| Formula | Symmetry | Case | measured | Method | Result |
|---|---|---|---|---|---|
| trigonal AgCu2LiTe2 | P-3m1, No. 164 | - | - | DFT (PBE) | ρ_calc 6.939 g/cc; mean NN distance 2.709 Å; length of lattice vector a 4.339 Å; c-axis lattice parameter 7.295 Å; average Ag-site bond length (6 nearest neighbors) 3.061 Å |
| rhombohedral ordered MoS1.5Se0.5 | R3m, No. 160 | -2% equibiaxial strain in (0001) | - | PBE+D3(BJ) | elastic strain energy 12.41 meV atom⁻¹; average in-plane normal stress (+ tensile, − compressive) -5.643 GPa |
| monoclinic ordered W0.5Mo0.5SSe | Pm, No. 6 | +3% biaxial (001) strain at constant perpendicular cell length | - | r²SCAN+D3(BJ) | hole effective mass mh* harmonically averaged over directions 0.705 m_e; elastic strain energy 26.93 meV atom⁻¹; average in-plane normal stress (+ tensile, − compressive) 7.227 GPa |
| fluorite silicon dioxide | - | - | SiO2 (P3221): volume = 12.55 Å³/atom (diffraction) | DFT (PBEsol) | volume 8 Å³/atom |
| trigonal ordered Hg0.375Zn0.625Te | P3m1, No. 156 | - | - | DFT (PBE) | ΔHf -0.3 eV atom⁻¹ |
| rhombohedral NaLuS2 (sodium lutetium sulfide) | R-3m, No. 166 | +3% uniaxial strain parallel to [1-100] | - | DFT (PBE) | calculated Eg^dir 3.307 eV |
| trigonal AlCuF6Ni | P321, No. 150 | - | - | DFT (r2SCAN) | net magnetic moment μ 0.2 μB/atom |
| monoclinic IrNi2PtSi4 | Pm, No. 6 | - | - | DFT (PBE) | DOS within ~0.2 eV of EF 0.245 states/eV per atom |